Relaxed structures from a DFT study of AlAs (F-43m) with Se on 6.25% of the As sites (1.4×10²¹ cm⁻³); periodic array of neutral dopants, at the undoped r2SCAN lattice

They can include metastable forms, forms that only their symmetry keeps from distorting, and reference structures, such as a clean host or a free molecule. Many lattices were held, and may come from another functional.

A doped cell (Al16As15Se), relaxed in r2SCAN on the undoped crystal's lattice:
{"group": "I-43m", "cell": {"a": 11.357}, "sites": [["Al", "8c", 0.1299, 0.1299, 0.8701], ["Al", "24g", 0.1246, 0.375, 0.625], ["As", "6b", 0, 0, 0.5], ["As", "24g", 0.001, 0.2501, 0.2501], ["Se", "2a", 0, 0, 0]]}
